Computed values

ScCuS₂ (P3m1, trigonal) by hybrid DFT (HSE06) → calculated energy band gap 1.86 eV; vs lab value: band gap = 1.8 eV (optical absorption)
AlFeTh (C2/m, monoclinic) by DFT (r2SCAN) → calculated energy band gap 0.00 eV
NaSrPO4 (P61) by hybrid DFT (HSE06) → calculated energy band gap 6.33 eV
Sr3ZnAs2O9 (P-3m1) by r2SCANh → calculated energy band gap 0.95 eV
VSnO₂ (R-3m, rhombohedral) by hybrid DFT (HSE06) → calculated energy band gap 0.00 eV
Ca₂SrP₂ (P-3m1, trigonal) by hybrid DFT (HSE06) → calculated energy band gap 2.32 eV
SnCdGeAsP (I4₁md, tetragonal) by hybrid DFT (HSE06) → calculated energy band gap 0.00 eV
Co₇Si (Fm-3m, cubic) by DFT (r2SCAN) → calculated energy band gap 0.00 eV
ABW-type AlRbSiO₄ by PBE0 → calculated energy band gap 6.92 eV
Mg₃SiO₄F₂ (Pnma, orthorhombic) by hybrid DFT (HSE06) → calculated energy band gap 7.19 eV
dolomite-type SrSnB₂O₆ by hybrid DFT (HSE06) → calculated energy band gap 5.77 eV
β-GaO(OH) (Pmn21) by r2SCAN+rVV10 → calculated energy band gap 4.16 eV; vs lab value: GaO(OH) (Pnma): band gap = 4.9 eV (nanostructure, UV-vis absorption)
Ga2Si2O7 (C2/m) by hybrid DFT (HSE06) → calculated energy band gap 5.74 eV
ZnBe2Te3 (Cc) by DFT (r2SCAN) → calculated energy band gap 2.39 eV
CaC₅H₂O₄N₂·H₂O (P2₁/c, monoclinic) by hybrid DFT (HSE06) → calculated energy band gap 3.90 eV
MgNaAs (F-43m, cubic) by hybrid DFT (HSE06) → calculated energy band gap 1.69 eV
GaInAg₂Te₄ (I-4, tetragonal) by hybrid DFT (HSE06) → calculated energy band gap 1.13 eV; vs lab value: AgGa0.5In0.5Te2 (alloy, I-42d): band gap = 1.14 eV (film, optical absorption)
MgCa₂O₃ (P-3m1, trigonal) by hybrid DFT (HSE06) → calculated energy band gap 5.73 eV
MgSe₂O₅ (Pbcn, orthorhombic) by hybrid DFT (HSE06) → calculated energy band gap 4.40 eV
wurtzite CdSe by hybrid DFT (HSE06) → calculated energy band gap 1.58 eV; vs lab value: band gap = 1.73 eV (bulk)
olivine MnLiAsO₄ by r2SCAN+U → calculated energy band gap 2.70 eV
α-V₂CuO₆ by hybrid DFT (HSE06) → calculated energy band gap 3.17 eV
BaSe3 (P-421m) by GW (G0W0 from HSE06) → calculated energy band gap 2.48 eV; vs lab value: band gap = 1.6 eV (powder, optical absorption edge)
VZnP₂S₆ (C2, monoclinic) by r2SCAN+rVV10 → calculated energy band gap 1.75 eV
YLiS₂ (R-3m, rhombohedral) by hybrid DFT (HSE06) → calculated energy band gap 2.84 eV
SrP (P-62m, hexagonal) by hybrid DFT (HSE06) → calculated energy band gap 1.15 eV
zuktamrurite (FeP₂) by DFT (r2SCAN) → calculated energy band gap 0.67 eV; vs lab value: band gap = 0.37 eV
Pb₂RhNa (Cmcm, orthorhombic) by revTPSS → calculated energy band gap 0.00 eV
Zr₄YO₉ (P1, triclinic) by hybrid DFT (HSE06) → calculated energy band gap 0.96 eV
AlAgCs₂F₆ (Fm-3m, cubic) by evGW0 → calculated energy band gap 8.12 eV
SbS₂ (P2₁, monoclinic) by hybrid DFT (HSE06) → calculated energy band gap 1.71 eV
layered CoLiO₂ (R-3m, rhombohedral) by hybrid DFT (HSE06) → calculated energy band gap 4.24 eV